- MnP-type IrSi (110), 7.0 Å film: r2SCAN+D3(BJ) work function 4.91 eV; vs experiment: IrSi (Pnma): work function 5.08 eV (photoemission in UHV)
- PtAg (P-3m1), (0001) surface, 9.5 Å film: DFT (r2SCAN) work function 4.70 eV
- RhAg2F8 (100) (C2/m), 9.6 Å film: hybrid DFT (HSE06) (remark: doubtful) work function 7.71 eV
- TiSnS3Se (Cm), 2D form, 1 layer: rVV10 (remark: doubtful) work function 6.20 eV
- Mn3Fe2Co2 (11-20) (R-3m), 3.6 Å film: DFT (PBEsol) (remark: doubtful) work function 4.18 eV
- Ag2CuSn (100) (Pmmn), 9.2 Å film: r2SCAN+D3(BJ) work function 4.54 eV
- Ag2SiTe3 (010) (Imm2), 6.5 Å film: mBEEF work function 4.87 eV
- CaRuB (100) (P4/nmm), 9.9 Å film: DFT (r2SCAN) work function 3.52 eV
- Ag7Al (100) (I4/mmm), 10.1 Å film: EV93 work function 3.65 eV
- BaCu2Al, (11-20) film, about 13 Å thick (on the ordered crystal's own axes): hybrid DFT (HSE06) work function 3.12 eV
- CaZn2GaAl (100) (I-4m2), 10.1 Å film: r2SCAN+SOC work function 3.96 eV
- HfMoSi (10-10) (P-62m), 6.1 Å film: r2SCAN+SOC work function 4.11 eV
- IrSiTe (001) (P2_1/c), 5.8 Å film: DFT (PBEsol) (remark: doubtful) work function 4.77 eV
- TaNbAu2 (010) (Cmm2), 8.4 Å film: MS-B86bl work function 4.55 eV
- Sc2PdSi2 (100) (P4/mbm), 6.3 Å film: DFT (LDA) work function 3.89 eV
- Hf2ZrTaSe8 (Pm), sheet, 2 layers: HSE06+D3(BJ) (remark: doubtful) work function 5.10 eV